Li3AuO (space group Pm-3m)
functional: SCAN
K_0: 58 GPa

PbSnSbBi (space group R3m), under 0.5 GPa pressure
functional: r2SCAN+rVV10
average DOS within approximately ±0.2 eV of the Fermi level: 0.505 states/eV per atom
⟨v_F⟩: 7.102 10⁵ m/s

Ag3Al5 (space group P4/mmm), (001)-plane biaxial strain: +1%
functional: PET-OMAD-S (machine-learned potential)
strain energy: 1.676 meV/atom
mean in-plane stress (negative in compression): 1.596 GPa

KCaCO3F (space group P-6m2)
functional: HSE06@PBE
calculated energy band gap: 6.18 eV

LuTaO4 (space group Cmmm)
functional: HSE06@PBE
calculated energy band gap: 4.61 eV

Ba2Zn3As2O2 (space group I4/mmm), -3% biaxial strain in the (100) plane
functional: PBEsol+D3
mean atomic volume: 17.5 Å³ per atom

L12 Ni3Si, (111)-plane biaxial strain: +1.2%
functional: PBE
⟨v_F⟩: 1.667 10⁵ m/s
strain energy: 5.111 meV/atom
mean in-plane stress (negative in compression): 5.854 GPa

ordered Zr0.5Ti0.5S2 (space group P-4m2)
functional: PBE
calculated energy band gap: 0.21 eV

A-type La2O3
functional: r2SCAN+D4
ε(0): 25.4
expt.: static permittivity = 30 (hexagonal)

Ni4AgCuSn2 (space group R-3m), +1.5% uniaxial deformation along [0001]
functional: AM05
average DOS within approximately ±0.2 eV of the Fermi level: 0.524 states/eV per atom

Zn2Pb2As3P (space group R3m)
functional: PET-MAD-S 1.6 (machine-learned potential)
lowest zone-centre optic mode frequency (negative when imaginary): 29.42 cm-1

Y2Sc3N5 (space group C2/m)
functional: GLLB-SC
calculated direct band gap: 1.965 eV

TaNbC2 (space group Pmma)
functional: PBEsol
K_0: 327 GPa

LaFeS3 (space group Pm-3m)
functional: SCAN
average DOS within approximately ±0.2 eV of the Fermi level: 0.537 states/eV per atom
spin polarization near the Fermi level: -58.86 %
largest local spin magnetic moment μ_spin: 3.087 Bohr magnetons

Mg3ZnS3Se (space group Pmm2), (001)-plane biaxial strain: -2%
functional: GLLB-SC
conduction-band effective mass: 0.27 m_e

PdNiSi2 (space group Pmm2), uniaxial strain ∥ [001]: -2.25%, transverse dimensions constant
functional: r2SCAN
average DOS within approximately ±0.4 eV of the Fermi level: 0.249 states/eV per atom

ZnTe (space group F-43m)
functional: PBE+D3
calculated energy band gap: 1.28 eV
expt.: band gap = 2.25 eV (sphalerite, at Γ)

NaZn3Al (space group P6/mmm), with the lattice vectors of NaPt3Al
functional: r2SCAN
remark: doubtful
average DOS within approximately ±0.2 eV of the Fermi level: 0.294 states/eV per atom

SnHfGe2 (space group P-4m2)
functional: LDA
⟨v_F⟩: 3.416 10⁵ m/s

WMo3S3Te5 (space group Pm), (001)-plane biaxial strain: +0.8%
functional: rev-vdW-DF2
longest Mo bond length in the first coordination shell: 2.751 angstrom
out-of-plane strain normal to (001): -0.422 %

Cd4SnSiO8 (space group P2/m)
functional: PBE
mean atomic volume: 12.2 Å³ per atom

Al4PBi2Sb (space group P3m1)
functional: vdW-DF-cx
average DOS within approximately ±0.2 eV of the Fermi level: 0.052 states/eV per atom

HfZr4NbN6 (space group Cm), (001)-plane biaxial strain: -1.5%
functional: r2SCAN
longest Nb bond length in the first coordination shell: 2.331 angstrom
out-of-plane strain normal to (001): 1.049 %

Heusler VMn2Al
functional: LDA
remark: doubtful
magnetization M: 0.49 μ_B/atom
expt.: saturation moment per atom = 0.485 μB (full Heusler, 5 K, magnetisation)